Calculated properties

Q: What does PBE give for 15R-zinc sulfide (R3m)?
A: The density is 4.007 g/cm³, the mean distance to the nearest neighbour is 2.357 Å, the lattice constant a is 3.849 Å, the lattice constant c is 47.22 Å and the shortest distance from Zn to another atom is 2.357 Å.
Experimentally, it has a = 3.82, c = 46.8 Å (15R, hexagonal axes). Experimentally, ZnS (α, hexagonal, P63mc) has a density of 3.98 g/cm³.

Task: estimate the PBEsol result for Ga3BAs3Sb (Cm).
Answer: formation energy -0.03 eV/atom

Q: What does PET-OMat-S (machine-learned potential) give for magnesium silicon arsenide (Pna2<sub>1</sub>)?
A: The lowest optical phonon at the zone centre (negative if imaginary) is 58.17 cm⁻¹.

Task: estimate the PBEsol+D3(BJ) result for LiICl<sub>2</sub> (R-3m).
Answer: hole mass (harmonic mean over directions) 1.178 m_e, elastic constant C11 -29.72 GPa, elastic constant C12 49.93 GPa, elastic constant C13 10.09 GPa and elastic constant C33 126.2 GPa

Q: What does PBE give for B2 TiRu (Pm-3m)?
A: The volume is 14.6 Å³/atom.
Experiment gives TiRu (Pm-3m) a volume of 14.42 Å³/atom (diffraction).

Task: estimate the SCAN result for Pb<sub>2</sub>SiGe<sub>3</sub> (Cm).
Answer: calculated band gap 0.00 eV

Task: estimate the PBEsol result for GeSi7 (Cm).
Answer: density 2.745 g/cm³, mean distance to the nearest neighbour 2.356 Å, lattice constant a 12.81 Å, lattice constant b 3.862 Å, lattice constant c 6.687 Å and β of the conventional cell 100.0 °

Task: estimate the PBE+U result for MnFe3Sb8O16 (C222).
Answer: volume 16.8 Å³/atom

Task: estimate the MACE-MPA-0 (machine-learned potential) result for Ba2NbTiO6 (P4/mmm).
Answer: shear modulus (Hill average) 87.57 GPa, Young's modulus (Hill average) 221.8 GPa, Poisson's ratio (Hill average) 0.266, longitudinal speed of sound in a polycrystal 6.680 km/s, transverse speed of sound in a polycrystal 3.771 km/s and elastic Debye temperature 520.8 K

Q: What does PBE+D3(BJ) give for Tl<sub>2</sub>Ga<sub>2</sub>Se<sub>3</sub>Te (P3m1)?
A: The formation energy is -0.26 eV/atom.

Q: What does MACE-MPA-0 (machine-learned potential) give for Fe<sub>4</sub>Co<sub>3</sub>Ni (P4/mmm)?
A: The formation energy is -0.02 eV/atom.

Q: What does PBEsol give for In<sub>3</sub>GaSbBi<sub>3</sub> (Pmm2) (-1% uniaxial strain along [100])?
A: The volume is 27.8 Å³/atom.